| Formula | Space group | System | Functional | Remark | Computed band gap [eV] | measured |
|---|---|---|---|---|---|---|
| Cd2HgSeTe2 | P3m1 | - | PBE+D3(BJ) | - | 0.00 | - |
| Ti2LaLiO6 | #121 | under 3 GPa pressure | PBEsol0 | - | 4.31 | - |
| LaY5Al2O12 | Cm | - | DFT-LDA | - | 4.30 | - |
| In2AgLiS4 | #82 | - | DFT (PBEsol) | - | 1.22 | - |
| Rb2KCs3Cl3Br3 | #35 | biaxial ε∥ = +2.4%, (010) plane | r2SCAN meta-GGA | - | 4.68 | - |
| Bi2Hg3 | #224 | same cell size and shape as Sn3Bi2 | DFT (PBEsol) | - | 0.00 | - |
| NaPO3 | #160 | - | GW (G0W0 from PBEsol) | - | 5.82 | - |
| antifluorite Mg2Ge | - | - | HSE06 hybrid DFT | - | 0.53 | band gap 0.57 eV (CaF2 type, indirect, optical) |
| SnSi2O6 | #21 | biaxial ε∥ = +4.5%, (001) plane | r2SCAN meta-GGA | - | 3.83 | - |
| ScGe2NbO6 | #38 | -3% biaxial strain parallel to (001), zero out-of-plane strain | HSE06 hybrid DFT | - | 3.93 | - |
| InSc2Y2N5 | #160 | - | DFT-LDA | - | 0.54 | - |
| demicheleite-(Br) (BiSBr) | - | biaxial ε∥ = -1.5%, (100) plane | HSE06@PBE | - | 2.61 | unstrained BiSBr (Pnma): optical gap 1.96 eV (optical absorption) |
| FeB-type TiSi | - | biaxial ε∥ = +0.8%, (010) plane | DFT (PBEsol) | - | 0.00 | unstrained TiSi (Pnma): band gap 0 eV (metallic, no gap) |
| rock-salt TlBr | Fm-3m | +2.4% uniaxial strain along [001] | DFT (PBEsol) | - | 1.90 | unstrained TlBr (Pm-3m): band gap 2.63 eV (single crystal, luminescence excitation spectra) |
| Cd2SnGeO6 | R3 | - | DFT (PBE) | doubtful | 0.67 | - |
| Hf2GeSiO8 | Imm2 | - | r2SCAN meta-GGA | - | 3.16 | - |
| ordered In0.25Ga0.75S | #156 | +2% biaxial strain parallel to (0001), zero out-of-plane strain | HSE06@PBE | - | 1.82 | - |
| ordered Ge0.125Si0.875 | #6 | +2.4% [001] uniaxial strain | AM05 | doubtful: the gap is so narrow that the bands may be crossed or inverted | 0.02 | - |
| R8 Si | - | -1% [0001] uniaxial strain | SCC-DFTB (tight binding) | - | 0.73 | unstrained Si (diamond structure, Fd-3m): band gap 1.1 eV (0 K) |
| SnSiC2 | P-4m2 | +2.4% biaxial strain in the (001) plane, other dimensions held | GW (G0W0 from PBE) | - | 1.77 | - |
| AlGa2As2Sb | #119 | - | HSE06 hybrid DFT | - | 0.95 | - |
| 1T-HfS2 | - | -3% biaxial strain parallel to (0001), zero out-of-plane strain | PBE+D3(BJ) | - | 0.55 | unstrained HfS2 (CdI2-type layered hexagonal, P-3m1): band gap 2.01 eV (single crystal, 300 K, optical absorption) |
| GeSi5 | #156 | +2.25% biaxial strain parallel to (0001), zero out-of-plane strain | GW (G0W0 from PBE) | - | 0.95 | - |
| Ni3AuInBi | P3m1 | - | LAK | - | 0.00 | - |
| VP2O7 | #4 | biaxial ε∥ = +2.4%, (100) plane | HSE06 hybrid DFT | - | 2.78 | - |
| AlAsO4 | #82 | -2% [001] uniaxial strain | HSE06@PBE | - | 6.39 | - |
| SnCuO2 | #99 | - | r2SCAN meta-GGA | - | 0.00 | - |
| GaAlCu2O4 | #164 | - | PBE0 | - | 3.47 | CuAl0.5Ga0.5O2 (alloy, R-3m): band gap 2.84 eV (optical absorption) |
| As2S3 | - | atomically thin sheet, same cell size and shape as As2Se3 | r2SCAN meta-GGA | - | 0.90 | - |
| ordered Ge0.2Si0.8C | #156 | - | PBE0@PBE | - | 3.11 | - |
| GeSb2S4 | - | atomically thin sheet | PBE0@PBE | - | 1.11 | - |
| Cd3TeS2 | Cmc21 | - | DFT-LDA | - | 0.82 | - |